Computed values

crystal, space group, case, theory, bulk modulus B_0 [GPa], experimental value
orthorhombic Mg3Cd2Zn3Se8, No. 35, -, PET-OMat-S (machine-learned potential), 48, -
cubic CuAg, No. 221, -, optB88-vdW, 116, -
InSb-I, -, -, rev-vdW-DF2, 37, "bulk modulus 46.9 GPa (298 K, from single-crystal elastic constants)"
ScBi, Fm-3m, on the lattice of ScSb, LDA, 92, -
cubic Mn7Co, No. 229, -, PET-OMat-S (machine-learned potential), 129, -
rock-salt AlAs, No. 225, -, PET-OMat-S (machine-learned potential), 73, AlAs (F-43m): bulk modulus 74 GPa (X-ray diffraction in a diamond anvil cell)
rhombohedral SnGeSSe, No. 160, -, PET-OMAD-S (machine-learned potential), 46, -
wurtzite AlN, No. 186, -, MACE-MPA-0+D3(BJ) (machine-learned potential), 178, "bulk modulus 200 GPa (polycrystal, ultrasonic)"